First-principles data

Compound, Symmetry, System, Theory, Remark, Result, experiment
AlSnTe₃, "P-31m, No. 162", -, optPBE-vdW, -, E_form -0.24 eV atom⁻¹, -
Mg₂Pb₂Sr, "I4/mmm, No. 139", -, optB86b-vdW, doubtful, average DOS within approximately ±0.2 eV of the Fermi level 0.443 states/eV per atom, -
AlAs₄Ga₂In, "Pmm2, No. 25", "+2.4% biaxial strain in the (100) plane, other dimensions held", hybrid DFT (HSE06), -, computed smallest valence-to-conduction band gap at the same k-point 0.828 eV; strain energy 14.00 meV per atom; mean in-plane stress (negative in compression) 3.657 GPa, -
gamma-Ca₂O₄Si, -, -, DFT (r2SCAN), -, volume per atom 13.7 Å³ per atom, volume = 13.72 Å³/atom (diffraction)
B₂FeTi, "Amm2, No. 38", -, SevenNet-l3i5 (machine-learned potential), -, lowest optical-branch frequency at the BZ center (negative for an imaginary mode) 204.2 cm-1, -
AgZnScSe3, Cm, -, MACE-MPA-0 (machine-learned potential), -, lowest optical-branch frequency at the BZ center (negative for an imaginary mode) 34.40 cm-1, -
In₃Ta, "I4/mmm, No. 139", -, hybrid DFT (HSE06), -, compression modulus 108 GPa, -
As₂BaCu₄, "Cmmm, No. 65", -, HSE12s+SOC, -, volume per atom 19.1 Å³ per atom, As2BaCu4 (R-3m): volume = 18.09 Å³/atom (diffraction)
AsIn₃Sb₂, "I-4m2, No. 119", -, DFT (r2SCAN), -, volume per atom 32.9 Å³ per atom, -
CaFe2I6, C2/m, on the lattice of PbFe2I6, DFT (r2SCAN), -, computed band gap 0.95 eV, -
FeNb₁₀Re, "I4/mmm, No. 139", -, DFT (r2SCAN), without LO-TO splitting, maximum zone-center phonon frequency (no LO-TO splitting) 245 cm-1, -
SnTe, "P4₂/mmc, No. 131", on the lattice of PtTe, DFT (PBEsol), -, "bulk resistivity × MFP, c direction 11.91 10⁻¹⁶ Ω m²", -